First-principles data

| Compound | Space group | System | Functional | Remark | Result | experimental value |
|---|---|---|---|---|---|---|
| SnGeO4 | I-4m2 | - | RPBE | - | V/N 12.8 A^3/atom | - |
| Au | - | - | PBE | - | V/N 17.9 A^3/atom | volume = 16.88 Å³/atom (293 K, diffraction) |
| Cu$_2$OS | P$\bar{6}$m2 | at 10 GPa | PBEsol | - | V/N 11.0 A^3/atom | - |
| NaInO | P4/mmm | - | PBE | - | DOS within ~0.2 eV of E$_F$ 0.227 states/eV per atom | - |
| hcp Cu | - | ε$_{biax}$ = +2.4% in the (11$\bar{2}$0) plane | PET-OMat-S (machine-learned potential) | - | frequency of the lowest Γ-point optical mode (negative values denote imaginary frequencies) 80.85 cm-1 | - |
| ordered ZnTe$_{0.75}$S$_{0.25}$ | P$\bar{4}$3m | - | PBEsol | - | lattice parameter a 5.894 Å; mass density 5.487 g cm⁻³; mean nearest-neighbour distance 2.471 Å; d$_{min}$(Te–first shell) 2.612 Å; longest Te bond length in the first coordination shell 2.612 Å | - |
| MnKSb | P4/nmm | - | PBE+U | - | V/N 31.5 A^3/atom | volume = 29.00 Å³/atom (diffraction) |
| ThSbSe | P4/nmm | - | SevenNet-0 (machine-learned potential) | - | bulk elastic modulus 72 GPa | - |
| GaSe | - | 2D form, uniaxial strain of +0.5% parallel to the shortest primitive vector | LDA | - | theoretical bandgap 2.06 eV | - |
| SnGd$_2$S$_5$ | Pbam | - | PBE+U | - | V/N 21.6 A^3/atom | volume = 20.85 Å³/atom (293 K, diffraction) |
| GeGaSbSe4 | I-4m2 | - | PET-OMat-S (machine-learned potential) | without LO-TO splitting | highest optical phonon frequency at Γ 217 cm-1 | - |
| rhombohedral TiBaO$_3$ | R3m | - | HSE06 | - | theoretical E$_g$^dir 4.153 eV | TiBaO3 (P4mm): smallest direct gap = 3.05 eV (298 K, optical absorption) |
| GaIn$_2$ScO$_6$ | R3 | - | PBE | - | lattice parameter a 5.391 Å; lattice parameter c 14.38 Å; mass density 6.062 g cm⁻³; mean nearest-neighbour distance 2.048 Å | - |
| tetrataenite (FeNi) | - | ε$_{biax}$ = +1% in the (001) plane | CHGNet 0.3.0 (machine-learned potential) | - | frequency of the lowest Γ-point optical mode (negative values denote imaginary frequencies) 126.0 cm-1 | - |
| CdSiO$_3$ | C2/m | -4.5% (100) biaxial strain, out-of-plane dimension fixed | PBE | - | theoretical E$_g$^dir 2.329 eV | unstrained CdSiO3 (P21/c): band gap = 5.1 eV (powder, 10 K, synchrotron UV-VUV luminescence excitation edge) |
| MnCdS$_2$ | Cm | +0.8% [100] uniaxial strain | PBEsol | - | lattice parameter a 7.007 Å; unit-cell edge length b 12.01 Å; lattice parameter c 6.530 Å; mass density 4.198 g cm⁻³; mean nearest-neighbour distance 2.420 Å; d$_{min}$(Cd–first shell) 2.524 Å | - |